{"compound": "PtS", "space_group": "P42/m", "method": "HSE06 hybrid DFT", "calculated widest gap near the Fermi level [eV]": 1.212, "calculated gap between filled and empty levels [eV]": 1.212, "lab value": "PtS (P42/mmc): band gap 0.64 eV (thermal gap)"}
{"compound": "Be2HgZnTe4", "space_group": "P3m1", "method": "r2SCAN meta-GGA", "calculated widest gap near the Fermi level [eV]": 1.108, "calculated gap between filled and empty levels [eV]": 1.108}
{"compound": "rhombohedral BTO", "system": "substitutional Cr on the Ti site (Cr_Ti), 11.1% Cr", "method": "HSE06 hybrid DFT", "remark": "doubtful: the cell's symmetry or starting geometry may have kept it from a lower structure", "calculated widest gap near the Fermi level [eV]": 2.258, "calculated gap between filled and empty levels [eV]": 2.258, "lab value": "BaTiO3 (perovskite): band gap 3.2 eV (approximate, undoped)"}
{"compound": "Al₂Ge₂O₇", "space_group": "P2₁/m", "method": "mTASK", "calculated widest gap near the Fermi level [eV]": 5.370, "calculated gap between filled and empty levels [eV]": 5.370}
{"compound": "RuNa₄H₆", "space_group": "R3̄c", "system": "substitutional Ir on the Ru site (Ir_Ru), 1 in 4", "method": "DD-PBE0", "calculated widest gap near the Fermi level [eV]": 3.405, "calculated gap between filled and empty levels [eV]": 0.000}
{"compound": "skippenite (Bi₂Se₂Te)", "space_group": "R3̄m", "system": "substitutional Lu on the Bi site (Lu_Bi), 7.14% Lu", "method": "r2SCAN+D4", "calculated widest gap near the Fermi level [eV]": 1.292, "calculated gap between filled and empty levels [eV]": 1.292, "lab value": "undoped Bi2Se2Te (alloy, R-3m): band gap 0.25 eV (ARPES at 10-80 K)"}
{"compound": "ZrSnK₂Se₄", "space_group": "P2/m", "method": "HSE06 hybrid DFT", "calculated widest gap near the Fermi level [eV]": 0.378, "calculated gap between filled and empty levels [eV]": 0.378}
{"compound": "GaInScN₃", "space_group": "P3m1", "method": "LMBJ", "calculated widest gap near the Fermi level [eV]": 1.945, "calculated gap between filled and empty levels [eV]": 1.945}
{"compound": "wadsleyite (magnesium orthosilicate)", "method": "r2SCAN+D3(BJ)-ATM", "calculated widest gap near the Fermi level [eV]": 5.644, "calculated gap between filled and empty levels [eV]": 5.644, "lab value": "Mg2SiO4 (forsterite, Pnma): band gap 8.7 eV (300 K, normal-incidence specular reflectance)"}
{"compound": "ZrHfGe₂O₈", "space_group": "Pm", "system": "neutral O vacancy (V_O) (site 1 of 8), 24-atom cell", "method": "HSE06 hybrid DFT", "calculated widest gap near the Fermi level [eV]": 2.792, "calculated gap between filled and empty levels [eV]": 2.792}
{"compound": "Ge₂SeTe", "space_group": "R3m", "system": "neutral Te vacancy (V_Te), 28-atom cell", "method": "r2SCANh", "calculated widest gap near the Fermi level [eV]": 0.329, "calculated gap between filled and empty levels [eV]": 0.329}
{"compound": "lithium chloride (LiCl)", "space_group": "P6₃/mmc", "system": "neutral H at an interstitial site (Hᵢ), 48-atom cell", "method": "HSE06 hybrid DFT", "remark": "doubtful", "calculated widest gap near the Fermi level [eV]": 3.451, "lab value": "undoped LiCl (NaCl structure, Fm-3m): band gap 9.4 eV"}
{"compound": "AlSCl", "space_group": "P21/m", "system": "neutral H interstitial, 48-atom cell", "method": "DFT-LDA", "calculated widest gap near the Fermi level [eV]": 3.032, "calculated gap between filled and empty levels [eV]": 0.000}
{"compound": "Mg3CdZn2Te6", "space_group": "P1", "system": "Sb substituting for Te (site 5 of 6), 1 in 24", "method": "DD-RSH-CAM", "calculated widest gap near the Fermi level [eV]": 1.290, "calculated gap between filled and empty levels [eV]": 0.997, "net spin moment of the cell [μB]": 1, "largest spin moment on one atom [μB]": 0.386}
{"compound": "antifluorite dimagnesium carbide", "system": "substitutional Y on the Mg site (Y_Mg), 1 in 32", "method": "EV93", "remark": "doubtful: the moment doesn't fit the electron count, so bands are partly filled on this k-mesh", "calculated widest gap near the Fermi level [eV]": 0.645, "calculated gap between filled and empty levels [eV]": 0.000}
{"compound": "AgAl3As2Se2", "space_group": "P-4m2", "method": "TASK", "calculated widest gap near the Fermi level [eV]": 2.487, "calculated gap between filled and empty levels [eV]": 2.487}
{"compound": "GeAs₂Te₄", "space_group": "R3̄m", "method": "LAK", "calculated widest gap near the Fermi level [eV]": 0.281, "calculated gap between filled and empty levels [eV]": 0.281}
{"compound": "HgZn5S4Te2", "space_group": "R3", "system": "neutral Hg-on-S antisite (site 1 of 2), 24-atom cell", "method": "DFT (PBEsol)", "calculated widest gap near the Fermi level [eV]": 0.604, "calculated gap between filled and empty levels [eV]": 0.604}
{"compound": "PtSn₄S₉Se", "space_group": "Cm", "method": "DD-RSH-CAM", "calculated widest gap near the Fermi level [eV]": 2.495, "calculated gap between filled and empty levels [eV]": 2.495}
{"compound": "Ag₃PSe₄", "space_group": "Pmn2₁", "system": "substitutional Mg on the Ag site (Mg_Ag) (site 2 of 2), 1 in 12", "method": "r2SCAN meta-GGA", "calculated widest gap near the Fermi level [eV]": 0.667, "calculated gap between filled and empty levels [eV]": 0.000}
{"compound": "copper thiophosphate (Cu₃PS₄)", "space_group": "Pmn2₁", "system": "substitutional Sb on the S site (Sb_S) (site 2 of 3), 6.25% Sb", "method": "r2SCAN+D3(BJ)", "calculated widest gap near the Fermi level [eV]": 0.709, "calculated gap between filled and empty levels [eV]": 0.000}
{"compound": "Ba2SrIn2As4", "space_group": "P-1", "system": "neutral Ba vacancy, 36-atom cell", "method": "HSE06 hybrid DFT", "calculated widest gap near the Fermi level [eV]": 0.646, "calculated gap between filled and empty levels [eV]": 0.000}
{"compound": "NaBTiO4", "space_group": "I-4", "method": "HSE06 hybrid DFT", "calculated widest gap near the Fermi level [eV]": 5.876, "calculated gap between filled and empty levels [eV]": 5.876}
{"compound": "CuH₆N₂Br", "space_group": "C2/c", "system": "substitutional Ge on the N site (Ge_N), 1 in 12", "method": "HSE06+D3(BJ)", "calculated widest gap near the Fermi level [eV]": 3.412, "calculated gap between filled and empty levels [eV]": 0.000}